formula & space group & system & theory & remark & result & expt. \\
\hline
triclinic Ag$_{2}$LiAsTeSe$_{3}$ & P1, no. 1 & - & PET-OMAD-S (machine-learned potential) & - & compression modulus 26 GPa & - \\
orthorhombic AgGe$_{2}$SiP$_{4}$ & Fmm2, no. 42 & - & r²SCAN & - & N(E) within ~0.2 eV of E$_{F}$ 0.157 states/eV per atom & - \\
Al2CTe & I-42d & - & r²SCAN & - & elastic stiffness constant C$_{13}$ 75.82 GPa; elastic stiffness constant C$_{33}$ 135.4 GPa; elastic stiffness constant C$_{44}$ 87.28 GPa; ν (Hill average) 0.243; polycrystalline longitudinal elastic wave velocity v$_{l}$ 6.394 km s⁻¹; transverse acoustic velocity v$_{T}$ in polycrystalline form 3.728 km s⁻¹ & - \\
orthorhombic RbCa$_{2}$Cl$_{5}$ & Immm, no. 71 & shear strain of +3.6% between the [010] and [100] directions & LDA & - & lowest optical-branch frequency at the BZ center (negative for an imaginary mode) 50.30 cm-1 & - \\
tetragonal K$_{2}$MgSnS$_{4}$ & I$\bar{4}$2m, no. 121 & - & r2SCAN+D3(BJ)-ATM & - & m$_{e}$* 0.46 m_0 & - \\
orthorhombic K$_{2}$NaI$_{2}$Br & Immm, no. 71 & - & vdW-DF & - & isotropic shear modulus μ (Hill approximation) 8.15 GPa; E$_{VRH}$ 20.95 GPa; frequency of the highest optical mode at Γ in the computed cell 152.1 cm-1; ν (Hill average) 0.285; polycrystalline longitudinal elastic wave velocity v$_{l}$ 3.005 km s⁻¹; transverse acoustic velocity v$_{T}$ in polycrystalline form 1.647 km s⁻¹ & - \\
tetragonal YTaSb & P4/nmm, no. 129 & - & GGA-PBEsol & - & lowest optical-branch frequency at the BZ center (negative for an imaginary mode) 90.52 cm-1; basal-plane resistivity due to electron-phonon scattering at 300 K 16.35 μΩ-cm; e-ph resistivity at 300 K (I ∥ c) 32.43 μΩ-cm; electron-phonon coupling strength λ 0.215; 300 K electron mean free path 10.26 nm & - \\
orthorhombic La$_{4}$O$_{4}$TeS & Cmmm, no. 65 & (100) biaxial strain, ε = -0.8% & GGA-PBEsol & without LO-TO splitting & highest Γ-point phonon frequency 541 cm-1 & - \\
Ga2MoWO8F2 & P-4m2 & +1.6% uniaxial strain along [100], other dimensions held & PET-OMat-S+D3(BJ) (machine-learned potential) & without LO-TO splitting & highest Γ-point phonon frequency 950 cm-1 & - \\
NbMnRuIr & F-43m & +1% biaxial strain in the (111) plane & PET-OMat-S (machine-learned potential) & - & V/N 15 A^3/atom & - \\
RuPt2Al4 & R-3m & - & HSE12s+SOC & - & N(E) within ~0.2 eV of E$_{F}$ 0.217 states/eV per atom & - \\
trigonal Ta$_{5}$W & P$\bar{3}$m1, no. 164 & under 4 GPa pressure & r²SCAN & - & N(E) within ~0.2 eV of E$_{F}$ 1.075 states/eV per atom & - \\
Ca2CuO3 & Immm & +1.5% uniaxial strain along [001] & HSE06 & - & V/N 13 A^3/atom & unstrained Ca2CuO3 (Immm): volume = 12.56 Å³/atom (diffraction) \\
In3Ga3Sb2AsP3 & Cm & - & r²SCAN & - & volumetric mass density 5.128 g cm⁻³; mean nearest-neighbor separation 2.482 Å; lattice parameter a 15.66 Å; lattice parameter b 4.182 Å; c-axis lattice parameter 9.914 Å; β (conventional cell) 105.7 ° & - \\
Ca2AuO2Br & R-3m & -4.5% biaxial strain in the (0001) plane, other dimensions held & GGA-PBEsol & - & lowest optical-branch frequency at the BZ center (negative for an imaginary mode) 79.48 cm-1; mean high-frequency relative permittivity 4.797; static refractive index n(0) averaged over directions 2.190; n$_{e}$ − n$_{o}$ -0.124 & - \\
trigonal HfV$_{2}$C$_{3}$ & P$\bar{3}$m1, no. 164 & - & SevenNet-l3i5 (machine-learned potential) & - & E$_{f}$ -0.6 eV per atom & - \\
trigonal Nb$_{3}$Co$_{2}$Cu & P$\bar{3}$m1, no. 164 & - & HISS & - & V/N 14 A^3/atom & - \\
orthorhombic Al$_{3}$As$_{2}$Sb & Imm2, no. 44 & (010) biaxial strain, ε = +4.5% & r²SCAN & - & lattice parameter a 4.319 Å; lattice parameter b 12.14 Å; c-axis lattice parameter 6.102 Å; volumetric mass density 3.660 g cm⁻³; mean nearest-neighbor separation 2.527 Å; minimum first-shell distance around Sb 2.691 Å & - \\
tetragonal NiZnGa & P4$_{2}$/mmc, no. 131 & - & SevenNet-0 (machine-learned potential) & - & isotropic shear modulus μ (Hill approximation) 31.36 GPa; E$_{VRH}$ 86.00 GPa; elastic stiffness constant C$_{11}$ 174.0 GPa; elastic stiffness constant C$_{12}$ 59.09 GPa; elastic stiffness constant C$_{13}$ 92.24 GPa; elastic stiffness constant C$_{33}$ 167.7 GPa & - \\
rhombohedral YSc$_{2}$ & R$\bar{3}$m, no. 166 & - & optB86b-vdW & - & N(E) within ~0.2 eV of E$_{F}$ 1.675 states/eV per atom; mean carrier speed at the Fermi energy 2.161 10⁵ m/s & - \\
Ag2CdSiS2Se2 & Fmm2 & - & HSE06 & - & theoretical smallest direct gap 1.752 eV & - \\
monoclinic Ba$_{2}$CaMgN$_{8}$ & C2, no. 5 & - & HSE06 & - & compression modulus 37 GPa & - \\
NaBiSn2O6 & R3 & - & MGGAC & - & m$_{e}$* 0.69 m_0 & - \\
monoclinic Ag$_{3}$TaS$_{2}$Te$_{2}$ & C2, no. 5 & using the Ag$_{3}$BiS$_{2}$Te$_{2}$ cell parameters & GGA-PBEsol & without LO-TO splitting & highest Γ-point phonon frequency 373 cm-1 & - \\